Simulation summary

When a P dopant on an O site (site 1 of 3) in brownmillerite-type Sr2In2O5 (substituted fraction x = 1/20) is calculated with GW (G0W0 from r2SCAN) (remark: doubtful), the computed widest DOS gap near the Fermi level EF is 1.003 eV.
We ran PET-MAD-S 1.6 (machine-learned potential) on HfPt2Si2 (I4/mmm) and found that its atomic volume is 15.9 Å3/atom.
We ran r²SCAN on CuAgCd4Ga2Se8 (Pm) and found that its orientationally averaged effective hole mass (harmonic average) is 0.315 mₑ and its alloy formation enthalpy from the Pmn21 parent compounds AgCd2GaSe4 and CuCd2GaSe4 is 3.226 meV per atom.
When Sn2Cd6TeSSe6 (Amm2) is calculated with PET-OMAD-S (machine-learned potential), the isotropic aggregate VS is 2.015 km/s and the Debye temperature from elastic constants is 234.4 K.
When the (11-20) VCu2 surface (P6/mmm) (8.3 Å thick film) is calculated with HSE06, the computed band-gap energy is 0.00 eV.
We ran PBEsol on the neutral Ag vacancy (site 2 of 3) in Ni6AuAg3In2 (P3m1) (supercell size: 36 atoms) and found that its average DOS within approximately ±0.4 eV of the Fermi level is 1.139 states/eV per atom.
When Te substituting for As (site 1 of 2) in In3PAsSb (Pm) (1 in 4) is calculated with LDA (remark: doubtful: it includes the strain energy of another functional's geometry), the substitution energy E_sub is 0.34 eV.
We ran rMS-RPBEl on a Pt dopant on a Cu site (next to 4 Al, 1 Cu and 3 Ni) in Ni3Cu3Al2 (R3m) (substituted fraction x = 1/12) and found that its average DOS within approximately ±0.4 eV of the Fermi level is 0.541 states/eV per atom.
When an Ir dopant on a Ti site in karrooite (MgTi2O5) (substituted fraction x = 1/12) is calculated with MACE-MPA-0 (machine-learned potential), the substitution energy E_sub is 8.28 eV.
We ran HSEsol on the neutral La vacancy in LaPtGe2 (P21/m) (supercell size: 32 atoms) and found that its average DOS within approximately ±0.4 eV of the Fermi level is 0.345 states/eV per atom.
We ran HSE06+D3(BJ) on TiTe3 (P-1) and found that its computed band-gap energy is 0.00 eV.
When the (100) surface of Nb5Fe (Cmmm) (9.1 Å film) is calculated with r²SCAN (remark: doubtful: it includes the strain energy of another functional's geometry), the surface energy σ is 2.21 J m⁻².
When a P dopant on a S site in Y4SeS2 (R-3m) (substituted fraction x = 1/8) is calculated with PBEsol, the substitution energy E_sub is 0.73 eV.
We ran HSE06 on neutral Ba on the Ca site in BaCaZnIn (F-43m) (supercell size: 32 atoms) and found that its average DOS within approximately ±0.4 eV of the Fermi level is 0.623 states/eV per atom.
We ran r²SCAN on the neutral Cd vacancy in Rb2Cd2OSe2 (C2/m) (28-atom supercell, elemental reference states) and found that its E_form is 3.85 eV.
We ran PBEsol+DMFT on a sheet of V2CdBr6 (C2/m) (thickness 1 layer) (remark: not the ground state) and found that its computed band-gap energy is 2.56 eV.
When MnFeAl2 (I-4m2) is calculated with TASK, the magnetic moment is 1.36 μB per atom. In experiments on MnFeAl2 (alloy, Pm-3m), the saturation moment per atom is 0.44 μB (2 K, SQUID).
When a sheet of BiAsSe3 (R3m) (2 layers) is calculated with HISS, the computed min. direct gap is 1.142 eV.
We ran HSE06 on a sheet of Ca2PbBr6 and found that its lattice parameter a is 4.335 angstrom, its unit cell dimension b is 22.70 angstrom and its out-of-plane distance between the outermost atoms is 3.233 angstrom.
When a vanadium dopant on a Zr site in Zr2PtGa2 (P4/mbm) (substituted fraction x = 1/12) is calculated with HSE06 (remark: doubtful), the M_tot per cell is 1.454 Bohr magnetons.
We ran optB88-vdW on the (110) CaCuBi surface (F-43m) (11.6 Å thick film) (remark: doubtful) and found that its workfunction is 3.52 eV.
We ran PBEsol on Sc substituting for Ti in TiGa6 (P63/mmc) (1 in 6) and found that its average DOS within approximately ±0.4 eV of the Fermi level is 0.383 states/eV per atom.
We ran HSE06 on the (11-20) surface of BeZn4S3Te2 (R3m) (3.9 Å film) and found that its computed band-gap energy is 3.77 eV.
We ran r²SCAN on a neutral Ge vacancy (next to 3 Ge and 1 Sn) in Sn2Ge3 (Cm) (30-atom cell) (remark: doubtful: a label or description may not fit the structure that was computed) and found that its average DOS within approximately ±0.4 eV of the Fermi level is 0.213 states/eV per atom.